First-principles data

PBE run on NaYPt (F-43m) finished: V/N = 26 Å^3/atom
r2SCAN+rVV10 run on Mn4SiTe2 (I4/mmm) finished: V/N = 23 Å^3/atom
PBE run on chalcopyrite BeGeN2 finished: V/N = 9 Å^3/atom
r2SCAN run on MgTi2TaN5 (Cm) finished: V/N = 11 Å^3/atom
HSE06 run on AuPO4 (C2/c) finished: V/N = 15 Å^3/atom
r2SCAN+rVV10 run on Ca2BeP2 (Pbcm) finished: V/N = 21 Å^3/atom
r2SCAN+U run on Li2MnO3 (Cmc2_1) finished: V/N = 8 Å^3/atom [measured: Li2MnO3 (C2/m): volume = 8.24 Å³/atom (diffraction)]
r2SCAN+U run on Ba2FeO3Br (P4/nmm) finished: V/N = 19 Å^3/atom
r2SCAN run on Hf3NiCu2Al3 (P-62m) finished: V/N = 16 Å^3/atom
r2SCAN run on KAuF4 (Pm-3m) finished: V/N = 23 Å^3/atom [measured: KAuF4 (I4/mcm): volume = 17.01 Å³/atom (diffraction)]
PBE run on GdCrS3 (Pnma) finished: V/N = 18 Å^3/atom
PBE run on ZrS2 (Pnnm) finished: V/N = 23 Å^3/atom
r2SCAN+rVV10 run on BaBiO2Cl (P2_1/m), no spin finished: V/N = 24 Å^3/atom
r2SCAN+rVV10 run on TlTaS3 (P6_3mc) finished: V/N = 24 Å^3/atom [measured: TlTaS3 (Pnma): volume = 22.97 Å³/atom (diffraction)]
PBE run on PbPdO2 (Imma) finished: V/N = 16 Å^3/atom [measured: volume = 15.05 Å³/atom (diffraction)]
r2SCAN+U run on NaCo3O4 (I-42m) finished: V/N = 12 Å^3/atom